First-principles data

At the DFT-PBE level, hafnium germanate [I-4m2] shows a cell volume per atom of 13 Å³/atom. When HfGeO4 (I41/a) is measured, the volume is 10.34 Å³/atom (diffraction).

According to DFT-PBEsol, anatase (titanium(IV) oxide) (-2% uniaxial strain along [110]) has a mean lateral strain ε_lat of 0.878 %.

According to PBE+SOC, GaYN2 [P4/mmm] (remark: doubtful: the average over energy may be far from the value at the Fermi level itself, and can even change the other way) has a D(E) averaged from about 0.2 eV below to about 0.2 eV above EF of 0.143 states/eV per atom.

According to DFT-PBEsol, TiCu [P-6m2] (at 5 GPa) has a ΔV/V of -3.720 %.

According to PBE+D3(BJ), NbReS2Se2 [P3m1] has a mass per unit volume of 7.324 g/cm3, a mean nearest-neighbour distance of 2.467 Å, an a-axis lattice constant of 3.317 Å, a unit-cell edge length c of 11.93 Å and a ⟨dNN⟩ (Nb site, 6-fold coordination) of 2.519 Å.

At the Stillinger-Weber (force field) level, a nanosheet of molybdenum(IV) selenide (+3% biaxial strain in its plane) shows a strain energy of 22.45 meV atom⁻¹ and a mean normal membrane stress (tension positive) of 3.547 N/m.

At the DFT-r2SCAN level, CaTiMoO6 [P312] (-1% uniaxial strain along [0001]) shows an a-axis lattice constant of 5.132 Å, a unit-cell edge length c of 4.950 Å, a mass per unit volume of 4.117 g/cm3, a mean nearest-neighbour distance of 1.972 Å, a minimum first-shell coordination distance d_min of Mo of 1.916 Å and a maximum distance from Mo to its first-shell neighbors of 1.916 Å.

According to rev-vdW-DF2, layered hexagonal aluminium nitride [P6_3/mmc] (+1.5% biaxial strain in the (10-10) plane) has a computed minimum direct band gap of 3.413 eV. Experimentally, AlN (F-43m) has a smallest direct gap of 5.93 eV (film, spectroscopic ellipsometry).